Calculated properties

PBE gives C1 Hf1 N1 Zr1 (Pmm2) a volume per atom of 12.4 Å^3/atom.

WC gives LaLuO3 (lanthanum lutetium oxide) (P3m1) (-1% isotropic strain within the (0001) plane) an E(ε) − E(0) of 2.627 meV atom⁻¹ and a mean in-plane normal stress in the tension-positive convention of -2.820 GPa.

PET-OMat-S (machine-learned potential) predicts that wurtzite chromium(II) selenide has a formation energy of -0.17 eV/atom.

PBE gives Cl2 P2 Ta1 Y1 (R-3m) a ρ of 5.076 g cm⁻³, a nearest-neighbor distance averaged over all atoms of 2.586 Å, a lattice parameter a of 4.639 Å, a unit-cell edge length c of 21.20 Å and an average of the 8 shortest interatomic distances from the Y site of 2.982 Å.

r²SCAN gives B27 iron monoboride (-0.8% isotropic strain within the (001) plane) a net magnetic moment μ of 0.91 μB per atom. Measurements on unstrained FeB (FeB type, Pnma) find a saturation moment per atom of 0.56 μB (bulk magnetic measurements).

rev-vdW-DF2 gives O2 Pb1 Zn1 (P4mm) (under uniaxial strain of +2% in the [100] direction, other dimensions fixed) a nearest-neighbor distance averaged over all atoms of 2.129 Å, a shortest bond length from O to its first coordination sphere of 2.034 Å and a d_max from O to its first coordination shell of 2.065 Å.

PET-OMat-S (machine-learned potential) predicts that Fe2 Ni3 Pd2 Ru1 (Pmm2) (-1.5% isotropic strain within the (010) plane) has a volume per atom of 12.5 Å^3/atom.

GW (G₀W₀@PBE) gives ordered Mg0.5Cd0.5Te (P-4m2) a theoretical E_g (direct) of 2.501 eV.

SevenNet-l3i5 (machine-learned potential) predicts that alpha-cesium tin triiodide (Pm-3m) (-2% [001] uniaxial strain) has a volume per atom of 49.1 Å^3/atom. In the lab, unstrained CsSnI3 (Pnma) shows a volume of 43.59 Å³/atom (300 K, diffraction).

PBEsol predicts that β-lutetium pyrosilicate has a lattice parameter a of 6.746 Å, a b lattice parameter of 8.836 Å, a unit-cell edge length c of 4.741 Å, a ρ of 6.226 g cm⁻³, a nearest-neighbor distance averaged over all atoms of 1.739 Å and a cell angle beta (conventional cell) of 102.0 deg. When it is measured, a = 6.762, b = 8.835, c = 4.711 Å (293 K, X-ray diffraction, on the paper's own axes) and the density is 6.23 g/cm³ (thortveitite type, monoclinic).

SCAN predicts that cubic strontium titanium oxide (Pm-3m) has a theoretical E_g (direct) of 2.554 eV. In experiments on SrTiO3 (Pm-3m), the smallest direct gap is 3.75 eV (cubic perovskite, Γ-Γ).

rVV10 predicts that Ir1 Os1 Se4 (P2/m) has a lattice parameter a of 5.310 Å, a b lattice parameter of 3.693 Å, a unit-cell edge length c of 6.491 Å, a ρ of 9.111 g cm⁻³, a nearest-neighbor distance averaged over all atoms of 2.533 Å and a cell angle beta (conventional cell) of 90.11 deg.

PBE gives Sc5AlN6 (C2/m) a volume per atom of 11.0 Å^3/atom.

PET-MAD-S 1.6 (machine-learned potential) predicts that Pd1 Pt1 Si1 (F-43m) (+1.5% isotropic strain within the (001) plane) has an E(ε) − E(0) of 4.999 meV atom⁻¹ and a mean in-plane normal stress in the tension-positive convention of 3.543 GPa.

rev-vdW-DF2 gives In3 Lu1 (Pm-3m) a Fermi-surface average of v_F of 7.949 10⁵ m/s, a VRH shear modulus G of 24.39 GPa, an E_VRH of 64.02 GPa, a stiffness matrix element C11 of 84.80 GPa, a stiffness matrix element C12 of 42.88 GPa and a stiffness matrix element C44 of 26.99 GPa.

PBEsol gives Mg2 S3 Se1 Zn2 (P1) (P1 ordering, 67% unlike pairs) a volume per atom of 22.1 Å^3/atom.

PBEsol gives N6 Nb2 Ta1 V3 (Pm) (-1% [010] uniaxial strain) a volume per atom of 9.5 Å^3/atom.

MACE-MPA-0+D3(BJ) (machine-learned potential) gives Al1 Ga1 In1 P3 (C222_1) a volume per atom of 22.1 Å^3/atom.

PBE gives RhCo2Pt3 (P4/mmm) (+0.5% uniaxial strain along [100]) a theoretical band gap E_g of 0.00 eV.

PET-OMat-S (machine-learned potential) gives C1 Ge1 Sn2 (P-4m2) a VRH shear modulus G of 31.76 GPa, an E_VRH of 82.06 GPa, a stiffness matrix element C11 of 104.0 GPa, a stiffness matrix element C12 of 47.48 GPa, a stiffness matrix element C13 of 49.53 GPa and a stiffness matrix element C33 of 91.49 GPa.

PBEsol predicts that Cu1 Ga1 S1 Se1 (Cc) (under 4 GPa pressure) has a lattice parameter a of 7.561 Å, a b lattice parameter of 7.561 Å, a unit-cell edge length c of 6.488 Å, a ρ of 5.354 g cm⁻³, a nearest-neighbor distance averaged over all atoms of 2.267 Å and a d_max from Ga to its first coordination shell of 2.388 Å.

PET-OMAD-S (machine-learned potential) predicts that a two-dimensional (2D) nanosheet of InI (indium(I) iodide) (+0.5% in-plane uniaxial strain perpendicular to the shortest lattice vector) has an E(ε) − E(0) of 0.025 meV atom⁻¹ and a uniaxial stress (tension positive) of 0.027 N/m.

WC gives Sr3V2O8 (R-3m) (remark: doubtful) a hole eff. mass (directional harmonic avg.) of 1.991 mₑ.

r2SCAN+D4 gives SbBiSeTe2 (R3m) a volume per atom of 32.2 Å^3/atom.